First-principles data

With PET-OMAD-S (machine-learned potential), we obtain for ZrS2 (space group Fm-3m) an elastic modulus C$_{11}$ of 195.3 GPa, an elastic modulus C$_{12}$ of 69.56 GPa and an elastic modulus C$_{44}$ of -15.04 GPa.

With GGA-PBE, we obtain for orthorhombic ScCuS$_2$ (space group Pmn2$_1$) a volume per atom of 21.1 A^3/atom. Experimentally, ScCuS2 (P3m1) has a volume of 18.40 Å³/atom (diffraction).